Computed values

- Ti2SSe2Te, nanosheet: HSEsol theoretical band gap E_g 0.00 eV
- Sn2SSe (Pmn21), biaxial ε_∥ = +3%, (010) plane: HSE theoretical band gap E_g 1.41 eV
- MgZn3O4 (Amm2), under uniaxial strain of +2% in the [100] direction: GGA-PBE theoretical band gap E_g 1.32 eV [lab value: Mg0.25Zn0.75O (alloy, wurtzite, P63mc): band gap 3.8 eV (film, 300 K, optical absorption)]
- HfAsI (P3m1), biaxial ε_∥ = +2%, (0001) plane: GW (G0W0@PBE) (remark: doubtful: the step to a band edge, which was taken from another method's bands, may not hold here) theoretical band gap E_g 1.79 eV
- RbHgF3 (Pm-3m), biaxial ε_∥ = +3%, (001) plane: GGA-PBE theoretical band gap E_g 0.48 eV
- HfNb2TiO8 (Cmm2): GGA-PBE theoretical band gap E_g 0.00 eV
- Ga2SeS, nanosheet: HSE06@PBE theoretical band gap E_g 3.17 eV
- AgCo (P-6m2): AM05 theoretical band gap E_g 0.00 eV
- In3ScO6 (R3): mBJ theoretical band gap E_g 3.80 eV
- Co2MoVP4 (P-6m2), +3% strain along the [0001] axis, no transverse cell relaxation: rSCAN theoretical band gap E_g 0.00 eV
- NaAg4Br5 (C2/m), biaxial ε_∥ = +0.8%, (001) plane: GFN1-xTB (tight binding) theoretical band gap E_g 2.10 eV
- TiSiC2 (R3m), +1.6% strain along the [0001] axis, no transverse cell relaxation: HSE06+D3(BJ) theoretical band gap E_g 2.01 eV
- rock-salt RbF: SCAN theoretical band gap E_g 6.36 eV [lab value: band gap 10.3 eV]
- Cs3BrI2 (C2/m): HSE06@PBE theoretical band gap E_g 4.92 eV
- Rb2TeCl3I3 (R3m): PBE0@PBE theoretical band gap E_g 3.12 eV
- Ru2CuNi (Pmmm), biaxial ε_∥ = +1.5%, (001) plane: PW91 theoretical band gap E_g 0.00 eV